CBr$_4$N$_2$S$_3$ in Pna2$_1$, No. 33, at 3 GPa; optB88-vdW; effective mass of electrons 3.08 m0
BaYCu$_2$Si$_2$ in P$\bar{3}$m1, No. 164; r2SCAN; volume 22 Å^3/atom
Mo2CrTiN4 in P-3m1; PBEsol; electronic density of states near the Fermi level (within about 0.2 eV) 0.428 states/eV per atom; Voigt–Reuss–Hill shear modulus 228.6 GPa; VRH Young's modulus 563.9 GPa; C$_{11}$ 614.8 GPa; C$_{12}$ 198.9 GPa; C$_{13}$ 195.2 GPa
C$_{12}$H$_{12}$N$_2$Po$_2$ in P$\bar{1}$, No. 2; LDA; effective mass of electrons 0.59 m0
CaWS$_4$ in P2/c, No. 13; mBEEF (remark: doubtful: it includes the strain energy of another functional's geometry); ΔE$_f$ -0.9 eV per atom
ZrTe in P$\bar{6}$m2, No. 187, +3% uniaxial strain along [1-100]; PBEsol (remark: doubtful: the average over energy may be far from the value at the Fermi level itself, and can even change the other way); electronic density of states near the Fermi level (within about 0.2 eV) 0.164 states/eV per atom
Ta3Nb2Ni in Cmmm, on the lattice of Ta3V2Ni; r2SCAN; average distance from each atom to its closest neighbor 2.617 Å; mean distance between the niobium site and the 14 closest atoms 2.894 Å
ordered Mg$_3$Ga$_{0.5}$Al$_{0.5}$ in P4/mmm, No. 123; HSE06; electronic density of states near the Fermi level (within about 0.2 eV) 0.352 states/eV per atom
rhombohedral BaBiO$_3$ in R$\bar{3}$, No. 148; HSE06; unit-cell edge length a 6.176 Å; unit cell dimension c 14.93 Å; crystallographic density D$_x$ 7.965 g/cm³; average distance from each atom to its closest neighbor 2.250 Å [experimental value: a = 6.173, c = 15.015 Å (diffraction); BaBiO3 (orthorhombic): density = 7.88 g/cm³]
Pt$_{10}$GaPb in Pmmm, No. 47; PBEsol; ΔE$_f$ -0.1 eV per atom
W$_2$Mo$_2$SSe$_7$ in P3m1, No. 156, +0.5% biaxial strain in the (0001) plane; LDA; effective mass of electrons 0.68 m0
Fe2Au5Si in Pbam; PBEsol+SOC (remark: not the ground state); net magnetization 0.7 Bohr magnetons per atom
Sc$_4$RhNi$_2$Zn in R$\bar{3}$m, No. 166; PBEsol; electronic density of states near the Fermi level (within about 0.2 eV) 0.639 states/eV per atom; Voigt–Reuss–Hill shear modulus 50.08 GPa; VRH Young's modulus 131.2 GPa; C$_{11}$ 181.5 GPa; C$_{12}$ 85.61 GPa; C$_{13}$ 79.14 GPa
AlO₃Ti in Pnma, (001) in-plane biaxial strain of +4.5%; WC; computed band gap E$_g$ 0.0 eV
SnS$_3$ in P2$_1$/m, No. 11, at 1.5 GPa; GW (G₀W₀@HSE06); computed minimum direct energy gap 0.850 eV; median optical transition energy 2.774 eV
MnTaMoIr in P4/nmm, No. 129; r2SCAN (remark: doubtful); electronic density of states near the Fermi level (within about 0.4 eV) 0.684 states/eV per atom; spin polarisation near the Fermi level 70.52 %; largest atomic spin magnetic moment 3.560 Bohr magnetons; orbital moment of the most magnetic element 0.056 Bohr magnetons; E − E(F$\bar{4}$3m ordering) 26.46 meV/atom
ordered SrS$_{0.25}$Se$_{0.75}$ in Cmmm, No. 65; r2SCAN+rVV10; computed band gap E$_g$ 2.6 eV
LaCoIr in Imma; MACE-MPA-0 (machine-learned potential) (remark: without LO-TO splitting); maximum zone-center phonon frequency (no LO-TO splitting) 189 cm⁻¹
Sr$_2$AuO$_2$I in R$\bar{3}$m, No. 166, on the lattice of Ba2AuO2I; r2SCAN; average distance from each atom to its closest neighbor 2.486 Å; mean distance between the strontium site and the 3 closest atoms 2.579 Å
KTiCl$_3$ in P6$_3$/mmc, No. 194; r2SCAN; electronic density of states near the Fermi level (within about 0.2 eV) 0.388 states/eV per atom; spin polarisation near the Fermi level 85.43 %; largest atomic spin magnetic moment 0.914 Bohr magnetons
Cd$_2$Mn$_2$SSe$_3$ in P1, No. 1, -1.2% uniaxial strain along [001]; PBEsol; largest atomic spin magnetic moment 4.123 Bohr magnetons; strain energy 0.476 meV/atom; uniaxial stress (tension positive) -0.486 GPa
C$_4$MnNS$_5$ in C2/c, No. 15, at 1 GPa; HSE06; computed minimum direct energy gap 1.891 eV; hole effective mass (harmonic mean over directions) 1.350 m0
ordered Cd$_{0.6}$Zn$_{0.4}$S in I$\bar{4}$m2, No. 119; PBEsol; crystallographic density D$_x$ 4.650 g/cm³; average distance from each atom to its closest neighbor 2.412 Å; unit-cell edge length a 3.966 Å; unit cell dimension c 28.53 Å; mean distance between the sulfur site and the 4 closest atoms 2.446 Å
Sn$_9$Si$_2$C in P3m1, No. 156, -2.4% uniaxial strain along [1-100]; r2SCAN; unit-cell edge length a 4.253 Å; unit cell dimension c 21.75 Å; crystallographic density D$_x$ 5.452 g/cm³; average distance from each atom to its closest neighbor 2.563 Å; shortest center-to-vertex distance in the C coordination polyhedron 2.204 Å; largest C–ligand distance in the first coordination shell 2.204 Å
AgAlGeS4 in I-4, -2% uniaxial strain along [001]; TASK; onset of the high-absorption region (α ≥ 10/μm) 3.547 eV; 589 nm reflectivity 16.27 %; real part of the complex refractive index at 589 nm 2.352; optical constant k at λ = 589 nm 0.000; real part of the complex refractive index at 193 nm 2.661; optical constant k at λ = 193 nm 1.466
In5N2Sb3 in Imm2; MS0 (remark: doubtful: it includes the strain energy of another functional's geometry); ΔE$_f$ 0.1 eV per atom
CuPd$_4$In in Cmmm, No. 65; PET-OMat-S (machine-learned potential); incompressibility 145 GPa
LiCrSe$_2$ in R$\bar{3}$m, No. 166; PBEsol; computed band gap E$_g$ 0.7 eV
SrO$_2$ in Pnma, No. 62, at 10 GPa; PBEsol; crystallographic density D$_x$ 5.273 g/cm³; average distance from each atom to its closest neighbor 1.735 Å; shortest center-to-vertex distance in the O coordination polyhedron 1.458 Å; largest O–ligand distance in the first coordination shell 1.458 Å; volumetric strain -26.72 % [experimental value: SrO2 (I4/mmm) at ambient pressure: density = 4.78 g/cm³]
TiSe$_5$ in Cmcm, No. 63, +1.2% biaxial strain in the (010) plane; rev-vdW-DF2; 589 nm reflectivity 43.26 %; real part of the complex refractive index at 589 nm 2.505; optical constant k at λ = 589 nm 2.318; real part of the complex refractive index at 193 nm 1.176; optical constant k at λ = 193 nm 1.273
Sr4As2O in I4mm; MACE-MPA-0 (machine-learned potential); C$_{44}$ 22.93 GPa; Poisson's ratio from the Hill-averaged bulk and shear moduli 0.251; longitudinal wave speed c$_L$ in a polycrystal 4.442 km s⁻¹; aggregate shear-wave velocity V$_S$ 2.560 km s⁻¹; θ$_D$^el 279.1 K
Y$_3$NiZn$_2$Al$_3$ in P$\bar{6}$2m, No. 189, +2% uniaxial strain along [0001]; vdW-DF2 (remark: doubtful); strain energy 0.842 meV/atom